We ran PET-OMAD-S+D3(BJ) (machine-learned potential) on Sc3InN4 (C2/m) and found that its volume is 11.2 Å³ per atom.

We ran RPBE+D3 on a sheet of SiS2 (P42/nmc) (4 layers) and found that its electron effective mass is 0.28 electron masses.

We ran GGA-PBEsol on a substitutional B impurity at the C site in TaWCN (Pmm2) (site fraction 1/8) and found that its substitution energy is 0.81 eV.

When the zinc-blende aluminium antimonide(110) surface (film 13.1 angstroms in thickness) is calculated with GGA-PBEsol, the surface energy is 0.63 J/m².

When the C38-type manganese aluminum germanide(100) surface (film 5.8 angstroms in thickness) is calculated with GGA-PBEsol, the work function is 4.65 eV.

We ran r²SCAN on the (11-20) surface of Pb2TeS (R-3m) (10.9 Å film) and found that its ionization energy is 4.58 eV.

We ran HSE06@PBE on the RbLuOS(11-20) surface (R3m) (film 7.4 angstroms in thickness) and found that its calculated band gap is 3.39 eV.

We ran MACE-MPA-0+D3(BJ) (machine-learned potential) on HfGeSnSiO8 (I-4m2) and found that its formation energy is -2.40 eV per atom.

When TiNiGe2 (Pmn21) is calculated with SevenNet-0 (machine-learned potential) (remark: doubtful: it relaxed to a cell whose proportions differ from the given one's by over 8%), the volume is 14.8 Å³ per atom.

In the lab, Li2PdO2 (Immm) shows a volume of 10.41 Å³/atom (diffraction). When Li2PdO2 (Immm) is calculated with GGA-PBEsol, the volume is 10.2 Å³ per atom.

We ran GGA-PBEsol on Ga5P2As3 (Imm2) and found that its volume is 21.6 Å³ per atom.

We ran r²SCAN on the (11-20) surface of HfZrSe4 (R-3m) (4.9 Å film) and found that its electron affinity is 4.72 eV.

We ran GGA-PBE on NaAg3I4 (P-43m) and found that its mean electronic relative permittivity is 4.247.

When In2Ga4N3As3 (Cm) is calculated with PET-MAD-S 1.6 (machine-learned potential), the formation energy is -0.09 eV per atom.

When a substitutional Ge impurity at the As site (site 3 of 4) in GaAl5As6 (Pmm2) (site fraction 1/24) is calculated with PET-OMat-S (machine-learned potential), the substitution energy is 1.27 eV.

We ran rSCAN on the GaAlAsSb(11-20) surface (R3m) (film 12.6 angstroms in thickness) and found that its calculated smallest direct gap is 0.912 eV.

We ran GGA-PBEsol on a neutral P interstitial in LiCoPO4 (I-4) (35-atom cell) and found that its net spin moment of the cell is 14 μB and its largest spin moment on one atom is 2.541 μB.

When a (001) thin film of GdN (gadolinium mononitride) (thickness ≈ 10 Å, Ti substituted for the outermost Gd) is calculated with GGA-PBE, the density of states within about 0.2 eV of the Fermi level is 0.415 states/eV per atom, the spin polarisation near the Fermi level is -17.26 % and the largest spin moment on one atom is 6.789 μB.

When a neutral Si-on-Ge antisite in SnSi3Ge4 (P-43m) (32-atom cell) is calculated with r²SCAN, the mean outward shift of the defect site's first shell of neighbours is -0.034 Å and the largest shift of a host atom is 0.034 Å.

We ran MACE-MPA-0 (machine-learned potential) on the (110) surface of rock-salt LuS (Fm-3m) (7.5 Å film) and found that its surface energy is 0.87 J/m².

When the In2PSb(11-20) surface (P3m1) (film 8.7 angstroms in thickness) is calculated with GGA-PBE, the calculated smallest direct gap is 1.099 eV.

We ran MS2 on Ti4AlSi3 (Pm) (remark: doubtful: it includes the strain energy of another functional's geometry) and found that its formation energy is -0.58 eV per atom.

When F substituting for C in hexagonal WC (P-6m2) (1 in 18) is calculated with r²SCAN, the density of states within about 0.4 eV of the Fermi level is 0.188 states/eV per atom.

When TaS2 (tantalum(IV) sulfide) (R-3m) is calculated with r2SCAN+D3(BJ), the density of states within about 0.2 eV of the Fermi level is 0.511 states/eV per atom.